Computed values

crystal & space group & case & functional & volume per atom [Å^3/atom] & experimental value \\
\hline
orthorhombic BiPtBaK & Ama2, orthorhombic & - & r2SCAN+rVV10 & 34 & - \\
orthorhombic HgCa$_2$N & Cmcm, orthorhombic & - & r2SCAN+rVV10 & 21 & - \\
orthorhombic Mg$_8$TeO$_{32}$S$_7$ & Cmm2, orthorhombic & - & r2SCAN0 & 11 & - \\
cubic V$_2$MnO$_7$ & Pa$\bar{3}$, cubic & - & r2SCAN+U & 14 & - \\
TlBa2RhNb2O9 & P-3m1 & - & r2SCAN & 13 & - \\
tetragonal Pd$_{27}$Rh$_3$Y$_{10}$ & I4, tetragonal & - & r2SCAN & 17 & - \\
orthorhombic Au$_2$BaTe$_2$ & Fmmm, orthorhombic & - & r2SCAN+rVV10 & 31 & - \\
rhombohedral InScO$_3$ & R$\bar{3}$, rhombohedral & - & HSE06 & 12 & - \\
Ti2Ni-type CoHf$_2$ & - & - & r2SCAN & 18 & - \\
orthorhombic Sc$_5$O$_3$N$_3$ & Cmcm, orthorhombic & - & r2SCAN & 11 & - \\
Pb6La2HfSn2Te13 & P-1 & - & r2SCAN+rVV10 & 36 & - \\
trigonal tin hexathiohypodiphosphate & P$\bar{3}$1m, trigonal & non-spin-polarized & r2SCAN+rVV10 & 26 & Sn2P2S6 (P21/c): volume = 22.66 Å³/atom (diffraction) \\